DFT results

Within HSE06, monoclinic Al$_{14}$P$_8$Te$_9$ in P2$_1$ is found to have a computed direct band gap of 1.89 eV. Within HSE06, X2-YSO in C2/c is found to have a computed direct band gap of 6.50 eV. When it is measured, the optical gap is 6.69 eV (8 K). tetragonal tritin tetroxide in P4$_2$/mbc was studied in HSE06, where its computed direct band gap equals 2.46 eV and its bandgap calculated with spin–orbit coupling (SOC) equals 2.35 eV. In the lab, Sn3O4 (phase not stated) shows an optical gap of 2.62 eV (hydrothermally grown microspheres). orthorhombic La$_4$As$_2$Se$_3$ in Immm was studied in HSE06, where its computed direct band gap equals 1.17 eV and its bandgap calculated with spin–orbit coupling (SOC) equals 1.01 eV. triclinic GaInNa$_2$Ge$_4$N$_8$ in P1 was studied in HSE06, where its computed direct band gap equals 3.02 eV and its bandgap calculated with spin–orbit coupling (SOC) equals 2.91 eV. Within r2SCANh, cubic Mo$_2$K$_6$O$_9$ in Fm$\bar{3}$m is found to have a computed direct band gap of 2.95 eV, a D$_{calc}$ of 2.73 g/cm3 and a ΔE vs. competing phases of 46 meV atom⁻¹. Within HSE06, orthorhombic Cd$_2$MgO$_3$ in Immm is found to have a computed direct band gap of 2.46 eV and a bandgap calculated with spin–orbit coupling (SOC) of 1.77 eV. cubic FeSi$_7$H$_6$ in P$\bar{4}$3m was studied in HSE06, where its computed direct band gap equals 1.62 eV. AgCuCdSiTe4 in I-4 was studied in HSE06+D3, where its computed direct band gap equals 1.32 eV, its bandgap calculated with spin–orbit coupling (SOC) equals 1.09 eV, its D$_{calc}$ equals 6.04 g/cm3 and its ΔE vs. competing phases equals 10 meV atom⁻¹. Within HSE06, trigonal cesium tellurite in P321 is found to have a computed direct band gap of 4.87 eV and a bandgap calculated with spin–orbit coupling (SOC) of 4.71 eV. triclinic Hf$_3$Sc$_4$O$_{12}$ in P$\bar{1}$ was studied in HSE06, where its computed direct band gap equals 6.08 eV and its bandgap calculated with spin–orbit coupling (SOC) equals 5.98 eV. Within HSE06, monoclinic sodium tellurate dihydrate in C2/m is found to have a computed direct band gap of 5.21 eV. chalcopyrite BeSnAs2 in I-42d was studied in HSE06, where its computed direct band gap equals 1.54 eV and its bandgap calculated with spin–orbit coupling (SOC) equals 1.21 eV. rhombohedral N$_6$H$_{24}$Tl$_3$Mg$_8$OsF$_{27}$ in R$\bar{3}$ was studied in HSE06, where its computed direct band gap equals 4.05 eV, its bandgap calculated with spin–orbit coupling (SOC) equals 3.21 eV, its D$_{calc}$ equals 4.33 g/cm3 and its ΔE vs. competing phases equals 76 meV atom⁻¹. Within r2SCAN+rVV10, rhombohedral AlGaZnBeSbAsTe$_2$ in R3m is found to have a computed direct band gap of 1.13 eV. Within HSE06, cubic SnZnK$_2$O$_3$ in P2$_1$3 is found to have a computed direct band gap of 3.48 eV and a bandgap calculated with spin–orbit coupling (SOC) of 3.27 eV.